Computed values

A neutral V-on-Ir antisite (next to 11 Ir and 1 V) in VIr8 [I4/mmm] (27-atom cell) was studied in vdW-DF3-opt1, where its density of states N(E) averaged over approximately EF ± 0.4 eV equals 0.926 states/eV per atom.

Within r2SCAN, a neutral Mo vacancy (site 2 of 3) in V3Mo5N8 [P-3m1] (32-atom cell) is found to have an average outward displacement of the defect's nearest neighbors of 0.003 angstrom and a maximum host-atom displacement Δr_max of 0.106 angstrom.

Within r2SCAN, monoclinic YCaSrO3 [C2/m] is found to have an E_form of -3.04 eV atom⁻¹.

triclinic SnCdGePAs [P1] was studied in r²SCAN+SOC, where its density of states N(E) averaged over approximately EF ± 0.4 eV equals 0.078 states/eV per atom.

Within r²SCAN+D3(BJ), the neutral Pt vacancy (site 1 of 2) in monoclinic Pt2TiHfSe8 [P2/m] (24 atoms per supercell) is found to have an average outward displacement of the defect's nearest neighbors of -0.127 angstrom and a maximum host-atom displacement Δr_max of 0.611 angstrom.

I substituting for Te (site 4 of 6) in Ge3Bi2Te6 [Cm] (1 in 18) was studied in rVV10, where its energy of substitution equals -0.10 eV.

hexagonal GaAgV4C2(11-20) [P-6m2] (d_slab = 5.8 Å) was studied in HSE12 (remark: doubtful: it includes the strain energy of another functional's geometry), where its surface energy per unit area equals 2.63 J/m2.

Within r2SCAN, the neutral Y vacancy in tetragonal Pd2YMg [P4/mmm] (32 atoms per supercell) is found to have an average outward displacement of the defect's nearest neighbors of -0.025 angstrom and a maximum host-atom displacement Δr_max of 0.319 angstrom.

Within HSE06, rhombohedral CoTiSi4(11-20) [R-3m] (d_slab = 5.4 Å) is found to have a WF of 4.51 eV.

trigonal IrLa2(10-10) [P-3m1] (d_slab = 14.6 Å) was studied in HSE06, where its computed VBM–CBM gap equals 0.00 eV.

Within PBEsol, As substituting for O (2-fold site) in trigonal Cr5Ba5O14 [P-3m1] (substitution level 1/14) (remark: not the ground state) is found to have a total spin magnetic moment of the cell of 11 μB and a maximum atom-resolved spin moment of 2.352 μB.

Within HSE06, the neutral Al vacancy (next to 3 Ga, 2 Ge and 5 W) in monoclinic Al3GaW3Ge2 [C2] (pure-element reservoirs, 27-atom supercell) (remark: doubtful: it includes the strain energy of another functional's geometry) is found to have a defect formation enthalpy ΔHf of 3.08 eV.

Within SCAN+rVV10, a neutral interstitial H atom in cubic Pd3Rh [Pm-3m] (32 atoms per supercell) is found to have a density of states N(E) averaged over approximately EF ± 0.4 eV of 1.530 states/eV per atom.

tetragonal Zr2CaSrO6 [I-42m] was studied in PBEsol, where its computed VBM–CBM gap equals 3.78 eV.

Within MACE-MPA-0+D3(BJ) (machine-learned potential), rhombohedral GaIn6P3As4 [R3m] is found to have an E_form of -0.19 eV atom⁻¹.

Within PBEsol+D3(BJ), hexagonal LiCl (lithium chloride) [P63/mmc] (remark: doubtful: it includes the strain energy of another functional's geometry) is found to have an E_form of -1.97 eV atom⁻¹. Measurements on LiCl (Fm-3m) find a formation enthalpy of -408.5 kJ/mol (compiled standard enthalpy).

Within HSEsol, Sc substituting for Pt in L1₂-ordered AgPt3 (substitution level 1/24) is found to have a density of states N(E) averaged over approximately EF ± 0.4 eV of 0.572 states/eV per atom.

Within r²SCAN+D3(BJ), a 2D slab of orthorhombic VSe5 [Cmcm] (2 layers thick) is found to have a net spin moment of 0.17 μB/atom.

Within PBEsol+DMFT, trigonal Mn3Pb3P2TeO14 [P321] (remark: not the ground state) is found to have a maximum long-time d-shell magnetic moment in the paramagnetic phase of 4.839 μB and a largest equal-time local magnetic moment of any d shell of 4.856 μB.

Within LDA, Bi substituting for Hg (next to 1 S and 3 Se) in Cd4Hg2S5Se [P3m1] (1 in 6) is found to have a computed largest spacing between adjacent energy levels near the Fermi level of 0.611 eV and a computed highest occupied to lowest unoccupied eigenvalue gap of 0.000 eV.

Ni substituting for Ag (5-fold site) in trigonal Ag2HPO4 (disilver hydrogen phosphate) [P3112] (substitution level 1/6) was studied in r²SCAN+rVV10 (remark: doubtful: the moment doesn't fit the electron count, so bands are partly filled on this k-mesh), where its total spin magnetic moment of the cell equals 1.875 μB and its maximum atom-resolved spin moment equals 1.649 μB.

Within PBEsol, orthorhombic NbZr3HfN5(010) [Imm2] (d_slab = 9.0 Å) is found to have a surface energy per unit area of 1.60 J/m2.

TaWMo2 [P4/mmm] was studied in PBEsol, where its lowest q = 0 optical phonon frequency ν_opt (minus sign if imaginary) equals 115.5 cm^-1.

The neutral In vacancy in tetragonal InY4Se3 [I4/mmm] (pure-element reservoirs, 32-atom supercell) was studied in BEEF-vdW (remark: doubtful: it includes the strain energy of another functional's geometry), where its defect formation enthalpy ΔHf equals 1.52 eV.

orthorhombic Ir7Co3Fe2 [Cmmm] was studied in r2SCAN, where its net spin moment equals 0.98 μB/atom.

Neutral Hf on the Al site (site 2 of 2) in orthorhombic Al3Au2IrZrHf2 [Amm2] (36 atoms per supercell) was studied in r2SCAN, where its average outward displacement of the defect's nearest neighbors equals 0.057 angstrom and its maximum host-atom displacement Δr_max equals 0.097 angstrom.

Within HSE06, ilmenite cadmium metatitanate is found to have a median of the optical transition energies of 8.523 eV.

A 2D slab of TaS2 (tantalum disulphide) was studied in PBEsol, where its density of states N(E) averaged over approximately EF ± 0.4 eV equals 0.451 states/eV per atom.

Within HSE06, rhombohedral Al4InAs2Sb3 [R3m] is found to have an E_form of -0.34 eV atom⁻¹.

Within r²SCANh, Hg2B23P10As10Sb5 [P1] (close pair) is found to have a computed largest spacing between adjacent energy levels near the Fermi level of 0.605 eV and a computed highest occupied to lowest unoccupied eigenvalue gap of 0.605 eV.

tetragonal InZr6Hf [P4/mmm] was studied in r2SCAN, where its cell length a equals 4.475 angstrom and its length of lattice vector c equals 9.128 angstrom.

A neutral In interstitial in Ca5InGa2 [Fmmm] (32-atom cell, from the pure elements) was studied in mBEEF (remark: doubtful: it includes the strain energy of another functional's geometry), where its defect formation enthalpy ΔHf equals 0.52 eV.